Simulation summary

crystal, symmetry, system, method, remark, result, lab value
lanthanum copper oxide (LaCuO2), P6_3/mmc, -, PBEsol+D3(BJ), -, electron band mass 0.85 m0, -
intermetallic Cu3Zn, Pmm2, -, HSE06, doubtful: it includes the strain energy of another functional's geometry, formation energy from the elements -0.05 eV atom⁻¹, "Cu3Zn (phase not stated): formation enthalpy -30.1 kJ/mol, or -0.0781 eV/atom (298 K)"
S1 Sn6 Te5, P-3m1, -3% biaxial strain in the (10-10) plane, HSE06, -, V/N 29.6 Å³/atom, -
GaAl3N4, R3m, +1% biaxial strain in the (0001) plane, r2SCAN, -, E(ε) − E(0) 3.148 meV/atom; average in-plane stress (σxx + σyy)/2 (tensile > 0) 4.904 GPa, -
YCuP2, I-4m2, -, WC, -, calculated bandgap 0.00 eV, -
Ca2 Mg1 S1 Te2, Immm, -, EV93, -, calculated bandgap 2.35 eV, -
intermetallic TaPd, P4/nmm, -, r2SCAN+rVV10, -, density of states within about 0.4 eV of the Fermi energy 0.559 states/eV per atom, -
Cu4 Fe2 Ge1 S8 Si1, Pm, -, r2SCAN+rVV10, -, total magnetic moment per atom 0.50 Bohr magnetons per atom, -
intermetallic MoRu2Ni, P-6m2, at 3 GPa, HSEsol, -, density of states within about 0.2 eV of the Fermi energy 0.887 states/eV per atom; average vF 3.995 10⁵ m/s, -
intermetallic FePdCu2, P4mm, -1% uniaxial strain along [100], LDA, -, total magnetic moment per atom 0.73 Bohr magnetons per atom, -
ordered Ta0.5Nb0.5Co3, Fm-3m, +2% biaxial strain in the (110) plane, PBEsol, -, V/N 11.9 Å³/atom, -
K2PtCl6-type Rb2WCl6, -, -, vdW-DF-cx, -, V/N 26.3 Å³/atom, "volume 27.42 Å³/atom (293 K, diffraction)"